Calculated properties

* 10H-SiC (P3m1, No. 156): Tersoff (force field) atomic volume 10.4 A^3/atom [experiment: volume 10.34 Å³/atom (diffraction)]
* Heusler ScPd2Sn, under uniaxial strain of +1% in the [001] direction: DFT (PBEsol) electrical resistivity at 300 K 52.7 μΩ-cm [experiment: unstrained ScPd2Sn (Fm-3m): resistivity 86.38 μΩ cm (polycrystal, 300 K, ac van der Pauw four-probe)]
* Sn5Ge3Si2 (R3m): DFT-LDA (remark: doubtful: it includes the strain energy of another functional's geometry) enthalpy of formation 0.14 eV per atom
* MgZnSn2O6 (magnesium zinc tin oxide) (Imm2, No. 44): DFT-LDA average electron effective mass 0.28 m0
* Mg4IrCu intermetallic (I422, No. 97): PET-OMat-S (machine-learned potential) enthalpy of formation -0.27 eV per atom
* RhPtNiAl3 intermetallic (P3m1, No. 156): MACE-MPA-0 (machine-learned potential) (remark: without LO-TO splitting) top zone-centre optical mode 305 1/cm
* GaAl2As3 (gallium aluminum arsenide) (P63mc, No. 186): DFT (PBEsol) computed energy gap 1.01 eV
* InNbO4 (indium niobium oxide) (C2/m, No. 12): DFT (r2SCAN) crystallographic density Dx 5.273 g/cc, ⟨dNN⟩ 1.911 Å, unit-cell edge length a 10.09 Å, b lattice parameter 9.241 Å, c 8.008 Å, angle between the a and c axes of the conventional cell 113.5 degrees
* La2AlGaO6 (lanthanum aluminum gallium oxide) (R-3, No. 148): DFT (r2SCAN) minimum optical phonon frequency ω_min at the Γ point (imaginary modes negative) 40.59 1/cm
* Rb3PSe4 (I-43m): BEEF-vdW minimum optical phonon frequency ω_min at the Γ point (imaginary modes negative) 36.78 1/cm
* MoVB4 (molybdenum vanadium boride) (Immm, No. 71): DFT-LDA DOS near EF (about ±0.2 eV) 0.466 states/eV per atom
* Cu2CdGeS4 (I-4, No. 82), using the Cu2ZnGeS4 cell parameters: hybrid DFT (HSE06) computed energy gap 1.97 eV [experiment: unstrained Cu2CdGeS4 (orthorhombic wurtzite-like, Pmn21): band gap 2.05 eV (quoted from earlier experiment)]